DFT results

Calculations on Ta2WN3 (P-62c) (lattice fixed to that of Ta2NbN3) with OFR2 yield a calculated band gap of 0.0 eV.

With HISS, we obtain for Al5N2P3 (R3m) (-0.8% uniaxial strain along [11-20]) a calculated band gap of 1.1 eV.

With CAM-B3LYP+SOC, we obtain for BeCuAgGeS4 (I-4) a calculated band gap of 4.5 eV.

Calculations on Sr4SnTe5 (I4/mmm) with evGW0@r2SCAN yield a calculated band gap of 1.4 eV.

With TM, we obtain for LaCuO2 (P63/mmc) ((0001) plane strained biaxially by +1%) a calculated band gap of 2.3 eV.

Calculations on AgRhS2 (R-3m) with GW (G0W0 from r2SCAN) yield a calculated band gap of 1.3 eV.

In the lab, unstrained MgTe (F-43m) shows a band gap of 3.6 eV. Calculations on B3 magnesium telluride ([001]–[110] shear strain: +4.5%) with DFT (LDA) yield a calculated band gap of 2.0 eV.

Calculations on Ca2ZnO3 (P-3m1) with DD-RSH-CAM yield a calculated band gap of 6.2 eV.

Experiment gives unstrained HfS2 (P-3m1) a band gap of 1.9 eV. Calculations on hafnium disulphide (R-3m) (-0.5% [0001] uniaxial strain) with PBE0 (remark: doubtful: the step to a band edge, which was taken from another method's bands, may not hold here) yield a calculated band gap of 2.7 eV.

With sX-LDA, we obtain for Mg2Zn3HgO6 (C2) a calculated band gap of 1.9 eV.

Calculations on NaRb2TeF (P4/mmm) with N12-SX yield a calculated band gap of 2.1 eV.

With rVV10, we obtain for CdAlCl4 (P-1) a calculated band gap of 2.7 eV.

Calculations on Na2PtI6 (R-3) (-3% [11-20] uniaxial strain) with HSE06+D3(BJ) yield a calculated band gap of 1.6 eV.

Calculations on In3Al2Sb5 (Imm2) with DFT-PBEsol yield a calculated band gap of 0.3 eV.

When GeS2 (phase not stated) is measured, the band gap is 3.4 eV. With r2SCAN+D3(BJ), we obtain for GeS2 (P42/nmc) a calculated band gap of 1.6 eV.

Calculations on Hg2Zn4S3Se3 (P3m1) (+2% [0001] uniaxial strain) with DFT-HSE06 yield a calculated band gap of 1.4 eV.

With DFT-PBEsol, we obtain for GaAlAsSb (P3m1) (under an applied pressure of 2 GPa) a calculated band gap of 0.3 eV.

Calculations on CaMgGe (F-43m) with BLYP+D3 yield a calculated band gap of 1.1 eV.

With RS-DDH, we obtain for K2SeO3 (P-3m1) a calculated band gap of 7.6 eV.

With r2SCAN+rVV10, we obtain for Ta3NbAs4S4 (Pm) a calculated band gap of 0.0 eV.

When unstrained BaTiO3 (perovskite, P4mm) is measured, the band gap is 3.3 eV (approximate). Calculations on barium titanium oxide (Amm2) ([010]–[001] shear strain: +1.5%) with DFT-HSE06 yield a calculated band gap of 3.6 eV.

With HSE12, we obtain for TiZrGe (P4/nmm) (lattice fixed to that of TiVGe) a calculated band gap of 0.0 eV.

With DFT-HSE06, we obtain for BaRh2Sn (R-3m) a calculated band gap of 0.0 eV.

In experiments on unstrained AlSb (F-43m), the band gap is 1.58 eV (indirect). With rSCAN, we obtain for AlSb (F-43m) (-2.4% biaxial strain in the (001) plane) a calculated band gap of 1.2 eV.

Calculations on calcium tungsten oxide (P2/c) ((100) plane strained biaxially by +1.6%) with DFT-HSE06 yield a calculated band gap of 4.9 eV.

With SCAN0, we obtain for Zn2GeSiSbP3 (P1) (lattice fixed to that of Zn2SnSiSbP3) a calculated band gap of 2.1 eV.

Calculations on Ta2SiP (P4mm) (lattice fixed to that of W2SiP) with rVV10 yield a calculated band gap of 0.0 eV.

Calculations on 1T-VSe2 (P-3m1) with HSEsol yield a calculated band gap of 0.0 eV.

With HISS+SOC, we obtain for NbRh2Cu (Fm-3m) a calculated band gap of 0.0 eV.

Calculations on CsNaHgS2 (I-4m2) with DFT-HSE06 yield a calculated band gap of 1.8 eV.

With TASK, we obtain for KAuS (Pnma) a calculated band gap of 3.2 eV.

With SOGGA, we obtain for MgMn2Zn4O7 (R3m) (remark: not the ground state) a calculated band gap of 0.0 eV.